Calculated properties

The (11-24) face of hexagonal potassium copper selenide KCuSe (space group P63/mmc, no. 194) was studied in r²SCAN+rVV10, where its ionization energy equals 3.33 eV.

orthorhombic zirconium palladium carbide Zr3PdC (space group Cmcm, no. 63) was studied in DFT-HSE06 (remark: without scattering by electrons; metallic, and in good metals electrons carry most of the heat; the lattice part leaves out scattering by electrons, so may be too high), where its lattice thermal conductivity along a at 300 K by the Boltzmann equation in HSE06 equals 10.25 W/(m K), its lattice thermal conductivity along b at 300 K by the Boltzmann equation in HSE06 equals 4.36 W/(m K), its lattice thermal conductivity along c at 300 K by the Boltzmann equation in HSE06 equals 7.80 W/(m K), its mean lattice thermal conductivity with one isotope of each element at 300 K by the Boltzmann equation in HSE06 equals 8.12 W/(m K) and its lattice thermal conductivity in its best direction at 300 K by the Boltzmann equation in HSE06 equals 10.25 W/(m K).

The (2 1 1) face of cubic TiO was studied in DFT-r2SCAN, where its surface energy equals 0.89 J/m2.

Within r²SCAN's bands fitted to HSE06's (with spin-orbit coupling), cubic ordered Mg0.25Hg0.75S (space group P-43m, no. 215) is found to have a band gap of the bands used, in HSE06 with spin-orbit coupling of 1.36 eV.

The (01-12) surface of La2Ga2Se (space group R-3m) was studied in r²SCAN+D4, where its surface energy equals 1.21 J/m2.

Within DFT-r2SCAN, ilmenite-type MnSnO3 (space group R-3) is found to have a volume of 12.0 Å³/atom. Experimentally, it has a volume of 12.02 Å³/atom (diffraction).

Within DFT-r2SCAN, orthorhombic rubidium copper tantalum telluride Rb2CuTaTe4 (space group Fddd, no. 70) is found to have a bulk modulus of 15 GPa.

hexagonal Zr-Mn-Ni compound Zr2Mn3Ni (space group P63/mmc, no. 194) was studied in DFT-r2SCAN, where its density equals 6.97 g/cm³, its energy above competing phases equals 7 meV/atom, its cohesive energy equals 4.53 eV/atom and its states at Fermi level equals 0.79 per eV per atom.

Li2IrIn (space group F-43m) was studied in DFT-r2SCAN, where its ratio of the second-greatest to the greatest of the three principal plasma energies equals 1, its share of sunlight that a flat surface absorbs equals 31 %, its transmittance of daylight through a film 10 nm thick equals 32 %, its plasmonic quality −ε1/ε2 at 350 nm equals 0.47, its reflectance at 350 nm equals 49 % and its contrast of the reflectance between polarisations at 350 nm equals 0 points.

Within an optimally tuned hybrid (PBE-based), delafossite ScAgO2 (space group R-3m, no. 166) is found to have a tuned share of exact exchange at short range of 34.3 % and a spread of the Wannier function that it's tuned on of 1.02 Å².

tetragonal Nb-Pd compound Nb2Pd (space group I4/mmm, no. 139) was studied in DFT-r2SCAN, where its volume equals 17.2 Å³/atom.

rhombohedral lutetium tantalum carbide LuTaC2 (space group R-3m, no. 166) was studied in DFT-r2SCAN, where its energy of formation equals -0.75 eV/atom.

monoclinic sodium silver gallium oxide NaAgGa2O4 (space group P21, no. 4) was studied in TASK, where its calculated excess of the least direct gap over the band gap in TASK equals 0.13 eV.

cubic ordered AlSb0.125As0.875 (space group F-43m, no. 216) (temperature: 600, carriers: electrons, doping: 19) was studied in DFT-r2SCAN, where its ratio of the best axis's peak power factor with electrons at 600 K by AMSET to the worst axis's at that doping equals 1.0, its peak figure of merit with electrons at 600 K for an assumed lattice equals 0.43, its electrons' deformation potential equals 2.0 eV, its electronic permittivity, as AMSET was given it equals 8.5, its static permittivity, as AMSET was given it equals 10.5 and its polar phonon's effective energy equals 48 meV.

Within r²SCAN+rVV10, Hg2SeS (space group P-4m2) is found to have a net moment of 0.00 μB/atom.

orthorhombic strontium zinc silicide Sr2ZnSi3 (space group Imm2, no. 44) was studied in DFT-r2SCAN, where its bulk modulus equals 57 GPa.

Within DFT-r2SCAN, the (4 1 1) face of body-centered cubic V is found to have a work function of 3.81 eV. As measured, V (Im-3m) has a work function of 4.3 eV (bulk).

Within DFT-HSE06, palmierite-type V2Sr3O8 is found to have a calculated least direct gap of 5.48 eV and a calculated band gap with spin-orbit coupling of 5.29 eV. When it is measured, the optical gap is 3.85 eV (rhombohedral, fundamental absorption boundary, optical absorption) and the band gap is 3.45 eV (powder, 295 K, UV-visible diffuse reflectance).

Within r²SCAN+rVV10, the (0 0 1) face of tetragonal Fe-Al compound Fe5Al6 (space group I4/mmm, no. 139) is found to have a work function of 3.50 eV.

Within r²SCAN+rVV10, the (1 0 -1) face of monoclinic HfSe2S (space group P21/m, no. 11) is found to have a surface energy of 0.31 J/m2.

Within r²SCAN+rVV10, RbLiMnTe2 (space group I-4m2) is found to have a free path beyond which half of the heat is carried at 300 K by the Boltzmann equation in r2SCAN of 21.4 nm and a share of the heat-carrying phonons' scattering that is by four-phonon collisions at 300 K by the Boltzmann equation in r2SCAN of 20.2 %.

Within r²SCAN+rVV10, MgZnS2 (space group Pmn21) is found to have a volume of 20.9 Å³/atom.

Within r²SCAN+U, monoclinic BaMo2P3O12 (space group Cc, no. 9) is found to have an energy above competing phases of 15 meV/atom.

Within rev-vdW-DF2, rhombohedral Y5CSe4 (space group R-3m, no. 166) is found to have an energy of formation of -1.61 eV/atom.